Computed values

| Formula | Space group | Case | Functional | Result | measured |
|---|---|---|---|---|---|
| double perovskite La2MgO6Ti | - | on the r2SCAN structure | r²SCAN with independent particles and HSE06's gap, at 589 nm | refraction index 2.16; optical birefringence 0.0278 | - |
| ZnSO4·7H2O | P2_12_12_1 | - | r²SCAN0 | isotropic shear modulus 11.7 GPa; Young's modulus (isotropic average) 30.7 GPa; effective isotropic Poisson ratio 0.313; C11 39.8 GPa; C12 22.2 GPa; C13 21.5 GPa | - |
| Ti2Ag intermetallic | I4/mmm | - | revPBE+D3 | lattice constant a 2.854 Å; c-axis length 11.857 Å | a = 2.96, c = 11.85 Å (MoSi2 type (C11b), converted to the accepted unit cell) |
| NaSb | P21/c | on the r2SCAN+rVV10 structure | HSE06 with spin-orbit coupling | calculated smallest valence-to-conduction band separation at the same k-point 1.08 eV | band gap 0.8 eV (monoclinic, approximate) |
| AsCV2 MAX phase | - | - | r2SCAN | mean atomic volume 11.8 Å³ per atom | - |
| CaFeSi2O6 | C2/c | - | HSE06 | total magnetic moment per atom 0.40 μB per atom | - |
| monoclinic Ga2S3 | - | - | revPBE | lattice constant a 11.663 Å; cell parameter along the b axis 6.658 Å; c-axis length 7.194 Å; interaxial angle β 121.12 degrees | a = 11.127, b = 6.412, c = 7.038 Å (monoclinic alpha'-Ga2S3, 300 K, powder XRD, on the paper's own axes) |
| C14 Al2Zr | P6_3/mmc | - | MACE-MPA-0 (a learned potential that was trained on PBE), at its own relaxed structure and not DFT's | mean atomic volume 17.7 Å³ per atom | - |
| CsCl-type ITl | - | - | SCAN | zone-centre transverse optical phonon frequency 21.7 1/cm | zone-centre TO phonon 52 cm⁻¹ (CsCl type) |
| wulfenite (MoO4Pb) | I4_1/a | on the r2SCAN structure | DD-RSH-CAM with spin-orbit coupling | calculated E_gap 4.37 eV | - |
| B6P | R-3m | - | PBEsol | mean atomic volume 8.7 Å³ per atom | - |
| antifluorite Be2B | Fm-3m | - | r²SCANh | mean atomic volume 7.9 Å³ per atom | volume 8.49 Å³/atom (diffraction) |